Simulation summary

[optPBE-vdW] Cd2Hg4S3Se3 (space group Cm): K_0 = 46 GPa
[r2SCAN0] Ba2ZnO3 (space group C2/c), P substituting for O (site 3 of 4), 1 in 12: computed E_LUMO − E_HOMO = 2.191 eV, net spin magnetic moment per cell = 1 Bohr magnetons, largest local spin magnetic moment μ_spin = 0.356 Bohr magnetons
[HSE06 hybrid DFT] PtPd2Ni5Ge8 (space group Pm): density of states within about 0.4 eV of the Fermi energy = 0.225 states/eV per atom
[r2SCAN meta-GGA] Pb2SnS3 (space group Immm), (100) surface, 4.1 Å film: CBM depth below vacuum = 3.1 eV
[PBE0] triclinic Al3As3GaIn2P3 (space group P1) (remark: doubtful: it includes the strain energy of another functional's geometry): In2Ga4P3As3–In2Al4P3As3 mixing energy (P1 endmembers as reference) = 2.886 meV atom⁻¹
[DFT (PBEsol)] orthorhombic Cu2La2O5 (space group Pbam): cell parameter a = 5.381 Å, unit cell dimension b = 10.41 Å, unit-cell parameter c = 3.871 Å [experiment: a = 5.546, b = 10.472, c = 3.88 Å (296 K, diffraction, on the paper's own axes)]
[DFT (PBEsol)] triclinic Cs2Hg2SnTe4 (space group P-1), V_Hg (q = 0) defect, 36-atom host supercell: average outward displacement of the defect's nearest neighbors = 0.022 Å
[HSE06 hybrid DFT] trigonal C6Nb5Ta (space group P-3m1), P_C defect (site 3 of 3), site fraction 1/24 (remark: doubtful: it includes the strain energy of another functional's geometry): ΔE_sub = 1.3 eV
[TPSS] monoclinic BiOsSe(010) surface (space group P21/c), 6.4 Å slab: E_vac − E_VBM = 4.5 eV
[DFT (PBEsol)] tetragonal AgPRuSr (space group P4/nmm): density of states within about 0.2 eV of the Fermi energy = 0.484 states/eV per atom
[r2SCAN0] rhombohedral Mg5O6Zn (space group R32), Cd_Zn defect, site fraction 1/4: computed largest E_g near the Fermi energy = 5.324 eV, computed E_LUMO − E_HOMO = 5.324 eV
[r2SCAN meta-GGA] cubic Ag7Sn (space group Fm-3m), Ge_Sn defect, site fraction 1/4 (remark: doubtful): density of states within about 0.4 eV of the Fermi energy = 0.282 states/eV per atom
[r2SCAN meta-GGA] monoclinic Ag5Pt2(100) surface (space group C2/m), 8.9 Å slab: work function φ = 4.9 eV
[r2SCAN meta-GGA] rhombohedral CGe4Si7 (space group R3), V_Si (q = 0) defect (site 3 of 5), pure-element reservoirs, 24-atom supercell: formation energy E_f = 2.4 eV
[HISS] Au8Ag3 (space group C2/m), (100) surface, 13.2 Å film: computed bandgap = 0.0 eV
[DFT-LDA] monoclinic CdCl4K2(100) surface (space group C2/m), 5.7 Å slab: computed bandgap = 3.6 eV